Task: estimate the r2SCAN result for a neutral vacant platinum site (site 2 of 2) in tetragonal Pt3RuY4 (P4/mmm, No. 123) (32-site supercell).
Answer: density of states within about 0.4 eV of the Fermi level 0.463 states/eV per atom

Q: What does PBEsol give for cubic IrS2 (Pa-3, No. 205)?
A: The formation energy is -0.4 eV per atom.
Measurements on IrS2 (Pnma) find a formation enthalpy of -33 kcal/mol (298 K).

Task: estimate the MACE-MPA-0 (machine-learned potential) result for monoclinic Ir4La8Ba (C2/m, No. 12) (remark: without LO-TO splitting).
Answer: highest zone-center phonon 138 cm⁻¹

Task: estimate the HSE06 result for a neutral Mn-on-Pd antisite (site 1 of 4) in Sc2MnPd9 (P4/mmm) (24-atom cell).
Answer: density of states within about 0.4 eV of the Fermi level 0.334 states/eV per atom, spin polarisation near the Fermi level -4.43 %, net spin moment of the cell 14.54 μB and largest spin moment on one atom 4.461 μB

Q: What does HSE06 give for a (010)-oriented orthorhombic Nb2Ta surface (Cmmm, No. 65) (thickness t = 20.8 Å) (remark: doubtful: it includes the strain energy of another functional's geometry)?
A: The surface energy is 2.5 J/m².

Task: estimate the SevenNet-l3i5 (machine-learned potential) result for neutral cobalt on the platinum site (site 2 of 5) in tetragonal Pt14CoMo (P4/mmm, No. 123) (vs. pure elements, 32 atoms/cell).
Answer: formation energy -0.1 eV

Q: What does r2SCAN give for a mercury dopant on an aluminum site in L21 AlCu2Ti (on 1 of 8 sublattice sites)?
A: The lattice constant a is 6.007 Å, the mean distance from the doped site to its 8 nearest neighbours is 2.687 Å and the change in volume per atom is 1.187 %.

Q: What does PET-OMat-S (machine-learned potential) give for orthorhombic AgCu3Ni6Ca2 (Imm2, No. 44)?
A: The formation energy is -0.1 eV per atom.

Task: estimate the r2SCAN result for trigonal SnInPd4Ca2 (P-3m1, No. 164).
Answer: density of states within about 0.2 eV of the Fermi level 0.449 states/eV per atom

Task: estimate the MS0 result for the (010) surface of AgTlS (Pnma) (8.7 Å film).
Answer: electron affinity 3.6 eV

Task: estimate the HSE06 result for orthorhombic AlIn4P3As2 (Imm2, No. 44).
Answer: volume 26 Å³ per atom

Task: estimate the r2SCAN result for triclinic Al8Rh2Ir (P1, No. 1).
Answer: density of states within about 0.4 eV of the Fermi level 0.315 states/eV per atom

Q: What does HSE06 give for the (100) surface of Rh2O3(II) (thickness t = 7.2 Å)?
A: The electron affinity is 3.5 eV.

Q: What does HSE06+D3 give for a sheet of triclinic H3CdSI3 (P1, No. 1) (1 ML) (remark: doubtful)?
A: The ionization energy is 6.5 eV.

Task: estimate the r2SCAN result for tetragonal RuLaCa2Sr (P4/mmm, No. 123).
Answer: density of states within about 0.4 eV of the Fermi level 0.862 states/eV per atom

Q: What does rVV10 give for Ru substituting for Te in InSiTe3 (P-31m) (16.7% Ru)?
A: The calculated gap between filled and empty levels is 0.000 eV.

Q: What does HSE12s give for the (001) surface of Zr4NbC4 (I4/m) (9.3 Å film)?
A: The density of states within about 0.2 eV of the Fermi level is 0.365 states/eV per atom.

Task: estimate the r2SCAN result for a (110)-oriented tetragonal BeSiSb2 surface (I-42d, No. 122) (thickness t = 6.1 Å) (remark: doubtful).
Answer: work function 5.1 eV

Q: What does vdW-DF2 give for a (100)-oriented orthorhombic Ni3Co4 surface (Immm, No. 71) (thickness t = 3.6 Å)?
A: The work function is 4.9 eV.

Q: What does PBEsol give for a (001)-oriented orthorhombic Ni2PdP surface (Cmcm, No. 63) (thickness t = 6.5 Å)?
A: The work function is 4.1 eV.

Task: estimate the HISS result for the (100) surface of Fr4OCl2 (I4/mmm) (14.5 Å film).
Answer: electron affinity 1.3 eV

Q: What does PBEsol give for a germanium dopant on an aluminum site (site 2 of 2) in tetragonal Al3AgLa12 (P4/mmm, No. 123) (on 1 of 6 sublattice sites)?
A: The density of states within about 0.4 eV of the Fermi level is 1.204 states/eV per atom.

Q: What does PBEsol give for a neutral C-on-Ge antisite (next to 2 Ge and 2 Si) in Ge3Si2C3 (Fmm2) (40-atom cell, from the pure elements)?
A: The formation energy is -1.0 eV.

Task: estimate the HSE06 result for a (001)-oriented tetragonal Pt8Ta surface (I4/mmm, No. 139) (thickness t = 3.9 Å).
Answer: calculated band gap 0.0 eV

Q: What does N12 give for a neutral Sc-on-Hf antisite in Sc3HfCu2 (P4/mmm) (24-atom cell, from the pure elements) (remark: doubtful: it includes the strain energy of another functional's geometry)?
A: The formation energy is 0.0 eV.

Task: estimate the r2SCAN result for Hf2Ni (I4/mcm).
Answer: volume 18 Å³ per atom
Experiment gives Hf2Ni (I4/mcm) a volume of 17.95 Å³/atom (diffraction).

Q: What does r2SCAN give for a silver dopant on a magnesium site in tetragonal MgNaSb (P4/nmm, No. 129) (on 1 of 16 sublattice sites)?
A: The lattice constant a is 4.613 Å, the lattice constant c is 7.668 Å, the mean distance from the doped site to its 12 nearest neighbours is 3.204 Å and the change in volume per atom is -0.802 %.

Q: What does r2SCAN give for a titanium dopant on a tantalum site in rock salt TaC (Fm-3m, No. 225) (on 1 of 27 sublattice sites)?
A: The lattice constant a is 4.459 Å, the mean distance from the doped site to its 6 nearest neighbours is 2.227 Å and the change in volume per atom is -0.222 %.

Q: What does PBEsol give for a (001)-oriented monoclinic Ga2CdGeO6 surface (C2/c, No. 15) (thickness t = 5.2 Å)?
A: The surface energy is 0.9 J/m².

Task: estimate the PBEsol result for a nitrogen dopant on an oxygen site in a sheet of SnO (doped with 12.5% nitrogen).
Answer: density of states within about 0.4 eV of the Fermi level 0.252 states/eV per atom

Q: What does optB88-vdW give for the (100) surface of ZnAl (P4/nmm) (9.8 Å film)?
A: The work function is 4.3 eV.

Task: estimate the r2SCAN result for orthorhombic Zn2Ag3Mg3 (Immm, No. 71).
Answer: formation energy -0.1 eV per atom